First-principles data

formula, space group, case, method, remark, result, experiment
gamma-GaSe, R3m, -, PBE0@PBE, -, theoretical smallest direct gap 2.310 eV, band gap 2.0 eV
CoNiSi₄, R3̄m, "neutral Si-on-Co antisite defect, calculated in a cell of 24 atoms", r2SCAN, -, density of states within about 0.4 eV of the Fermi level 0.237 states/eV per atom, -
(112̄0)-oriented K₂Sn₂CTe surface, P3m1, 5.7 Å slab, PBEsol, -, mean distance to the nearest neighbour 2.631 Å; distance between the film's outermost nuclei 6.083 Å; shortest distance between two atoms 2.111 Å, -
In₂AlPAs₂, Cm, "neutral P vacancy, 36-atom cell, chemical potentials of the pure elements", PBE, -, formation energy 2.7 eV, -
NaMoSO, R3m, "(11-20) surface, 7.6 Å film", AM05, -, work function 2.4 eV, -
ordered HfS₀.₅Se₁.₅, C2/m, "2D sheet, 3-layer stack", PET-OMat-S+D3(BJ) (machine-learned potential), -, cleavage energy 0.4 J/m2, -
Nb₂WCN₂, Amm2, -, PBEsol, -, lattice constant a 2.848 Å; lattice constant b 2.935 Å; lattice constant c 15.21 Å; density 10.70 g/cm³; mean distance to the nearest neighbour 2.188 Å; shortest distance between two atoms 2.143 Å, -
(001)-oriented m-hafnium dioxide surface, -, 10.4 Å slab, HSEsol, "doubtful: the cells may differ in a second way, such as a distortion that only some of them made, so their differences needn't come from the stated change", ionization energy 8.2 eV, -
hexagonal diamond Si, P63/mmc, "(11-20) surface, 5.7 Å film, hydrogen-capped", LDA, -, distance between the film's outermost nuclei other than H 3.776 Å; shortest distance between two atoms other than H 2.329 Å, -
Si8C5Ge3, P-4, "neutral Si vacancy (4-fold site), 32-atom cell, from the pure elements", RPBE, doubtful: it includes the strain energy of another functional's geometry, formation energy 1.7 eV, -
spinel zinc gallate, Fd3̄m, "neutral Ga vacancy, calculated in a cell of 28 atoms", revPBE+D3, -, net spin moment of the cell 3 μB; largest spin moment on one atom 0.446 μB, -
Au (gold), Im3̄m, "(111) facet, 17.8 Å slab", PBEsol, -, mean distance to the nearest neighbour 2.747 Å; distance between the film's outermost nuclei 16.36 Å; shortest distance between two atoms 2.678 Å, -